Computed values

[MACE-MPA-0 (machine-learned potential)] ScGaZnO₄ in R3m, no. 160: ΔHf = -2.47 eV atom⁻¹
[LDA] Ge₇SeTe₆ in R3, no. 146, Se_Te⁰ center (site 1 of 2), 28-atom cell, from the pure elements (remark: doubtful: it includes the strain energy of another functional's geometry): formation enthalpy = -0.11 eV
[r²SCAN] Hg2Zn3S4Se in Cm: theoretical largest energy gap near the Fermi level = 0.694 eV, theoretical E_LUMO − E_HOMO = 0.694 eV
[GFN1-xTB (tight binding)] Ge₃Si₅ in Pm, no. 6: mean atomic volume = 22.9 Å³ per atom
[r²SCAN] AgCu₂Sn(010) in P2₁/m, no. 11, 8.7 Å film (remark: doubtful: it includes the strain energy of another functional's geometry): γ_surf = 0.73 J/m^2
[PET-OMat-S (machine-learned potential)] TaNbC2 in P4/mmm, (110) surface, 6.7 Å film: γ_surf = 1.20 J/m^2
[PET-OMat-S (machine-learned potential)] Mg2Cd2Te3Se in C2: bulk modulus B = 36 GPa
[PBEsol] Al₄SnSiO₁₀ in Amm2, no. 38: enthalpy of mixing ΔH_mix from the Cmcm end members Al₂SiO₅ and Al₂SnO₅ = 15.16 meV per atom
[PBEsol] Pb3S2Se in P-3m1, (11-20) surface, 8.4 Å film: γ_surf = 0.35 J/m^2
[RPBE] aluminum antimonide(110), 8.8 Å film: ionization energy = 4.81 eV; vs experiment: ionisation energy 5.22 eV ((110) face)
[PBE] PdNiGe in Pmn2₁, no. 31, V_Pd⁰ center (site 2 of 2), 24-atom cell: density of electronic states g(E) within roughly 0.4 eV on either side of the Fermi level = 0.429 states/eV per atom
[PBE+D3(BJ)] NbSnS4 in P3m1: density of electronic states g(E) within roughly 0.4 eV on either side of the Fermi level = 0.316 states/eV per atom
[rev-vdW-DF2] t-hafnium oxide(100), 7.2 Å film: ionization energy = 6.12 eV
[PET-OMAD-S (machine-learned potential)] YSc₃Ga₂N₆ in Pmm2, no. 25: mean atomic volume = 11.2 Å³ per atom
[PBE] GeSb₂SeTe₃ in R3m, no. 160 (remark: doubtful: it includes the strain energy of another functional's geometry): ΔHf = -0.14 eV atom⁻¹
[PBE] TaMoCN in P3m1, (11-20) surface, 7.3 Å film: γ_surf = 2.61 J/m^2
[HSE06] Sb2Te3 in R-3m, sheet, 2 layers: ionization energy = 4.82 eV
[LDA] 1T-SnSSe: conduction-band effective mass = 0.30 m0
[RPBE] titanium monosilicide(100) in Cmmm, no. 65, 14.5 Å film (remark: doubtful: the k-mesh, or the interpolation on it, may be too coarse): density of electronic states g(E) within roughly 0.2 eV on either side of the Fermi level = 0.703 states/eV per atom
[PBEsol] HfTi₂VO₈ in P1̄, no. 2: crystallographic density Dx = 5.866 g cm⁻³, mean NN distance = 1.939 Å, unit-cell edge length a = 4.635 Å, b-axis lattice constant = 5.503 Å, length of lattice vector c = 5.506 Å, mean Ti–neighbor distance (6 nearest neighbors) = 1.963 Å
[PBEsol] NiSi₂P₃(010) in Imm2, no. 44, 11.1 Å film: γ_surf = 0.94 J/m^2
[PBE] bcc iron(111) in Im3̄m, no. 229, 7.2 Å film: E_vac − EF = 3.59 eV; vs experiment: work function 4.81 eV (bcc, single crystal, (111) face, photoemission)
[rSCAN] GaTaC2 in R3m, neutral Ga-on-Ta antisite, 28-atom cell (remark: doubtful: the moment doesn't fit the electron count, so bands are partly filled on this k-mesh): total spin moment ms of the cell = 1.254 Bohr magnetons, largest atomic spin magnetic moment = 0.152 Bohr magnetons
[LDA] Mg₆As₂BiSb in C2, no. 5, V_As⁰ center (site 1 of 2), 30-atom cell (remark: doubtful: the moment doesn't fit the electron count, so bands are partly filled on this k-mesh): total spin moment ms of the cell = 0.750 Bohr magnetons, largest atomic spin magnetic moment = 0.028 Bohr magnetons
[PBE] tungsten diphosphide in P6̄m2, no. 187: mean atomic volume = 16.7 Å³ per atom; vs experiment: WP2 (Cmc21): volume 14.64 Å³/atom (diffraction)
[r²SCAN] TaNbTe₈(100) in P422, no. 89, 19.4 Å film: theoretical energy band gap = 0.00 eV
[PBE] LiAg₂Ge, (110) surface slab, about 9 Å thick, with Pd for the outermost Ag: E_vac − EF = 4.21 eV
[PBEsol] CsCl-type cesium auride(110), 15.5 Å film (remark: doubtful: it includes the strain energy of another functional's geometry): γ_surf = 0.17 J/m^2
[PBEsol] V3Al in Pm-3n: unit-cell edge length a = 4.764 Å; vs experiment: a = 4.83 Å (X-ray powder diffraction)
[PBEsol] NbVC in P3m1, no. 156: ΔHf = -0.49 eV atom⁻¹
[vdW-DF-C09] CdI2-type platinum dioxide, 2D sheet, 4 layers: cleavage energy Ecl = 0.65 J/m^2
[MACE-MPA-0+D3(BJ) (machine-learned potential)] In₄Te₂SeS in Pm, no. 6: mean atomic volume = 31.9 Å³ per atom